First-principles data

- Mo (Im-3m), +2.4% biaxial strain in the (001) plane: DFT (PBEsol) mean atomic volume 15.8 Å³ per atom [observed: unstrained Mo (Im-3m): volume 15.57 Å³/atom (diffraction)]